compound  symmetry  case  experiment  functional  remark  result
InSbSeTe₂  -  sheet, on the lattice of BiSbSeTe2  -  PBE+D3(BJ)  -  calculated smallest direct gap 0.728 eV
S  P3121  +0.75% biaxial strain in the (0001) plane  unstrained S (Fddd): volume = 26.15 Å³/atom (293 K, diffraction)  PBE+D3  -  volume 27 Å³ per atom
hexagonal Pt₃Zn₃Sn₂  P6̄m2  -  -  r2SCAN  -  density of states within about 0.2 eV of the Fermi level 0.320 states/eV per atom
orthorhombic Fe₃CoB₄  C222  -  -  PBE  doubtful: it includes the strain energy of another functional's geometry  formation energy -0.3 eV per atom
LT-TiPtGe  -  +0.8% biaxial strain in the (001) plane  -  WC  -  hole mass (harmonic mean over directions) 0.640 m_e
CaCl2-type vanadium dioxide  Pnnm  -  -  SCAN  doubtful: it includes the strain energy of another functional's geometry  energy relative to the C2/m structure 2.07 meV/atom
tetragonal Sr₂ZrSnO₆  I4/m  at 6 GPa  -  r2SCAN  -  electron effective mass 0.56 electron masses
MnCoF4  Cmmm  -0.8% uniaxial strain along [100]  -  LDA+U  -  magnetic moment 0.3 μB per atom
CsPbI₂Br perovskite  P4/mmm  -  -  r2SCAN  -  lattice constant a 6.365 Å; lattice constant c 5.928 Å; density 4.659 g/cm³; mean distance to the nearest neighbour 3.328 Å
hexagonal Ca₃Ag₃PAs₂  P6̄  -  -  LDA  -  volume 20 Å³ per atom
InGaS2  P3m1  -  -  MACE-MPA-0+D3(BJ) (machine-learned potential)  -  lowest optical phonon at the zone centre (negative if imaginary) 22.99 cm⁻¹
rhombohedral InAlO₃  R3m  +0.8% uniaxial strain along [0001]  -  LDA  -  energy relative to the unstrained cell 0.573 meV/atom; uniaxial stress, positive in tension 2.150 GPa